We ran r2SCAN meta-GGA on tetragonal Co4WTi5 in P4/mmm (at a pressure of 10 GPa) and found that its relative volume change is -4.627 %. When hexagonal Zr3O in P6_322 (-0.5% (0001) biaxial strain) is calculated with r2SCAN meta-GGA, the out-of-plane strain ε⊥ for the (0001) orientation is 0.381 %. When rhombohedral CuMnS2 in R-3m (lattice fixed to that of MnPdS2) is calculated with GGA-PBEsol, the net spin moment is 0.53 Bohr magnetons per atom. We ran HISS on tetragonal GaIn4N5 in I-4 and found that its computed smallest valence-to-conduction band gap at the same k-point is 1.689 eV and its hole conductivity effective mass (directional harmonic mean) is 0.310 m_e. As measured, Ga0.2In0.8N (alloy, P63mc) has a band gap of 0.98 eV (film, 10 K, photoluminescence).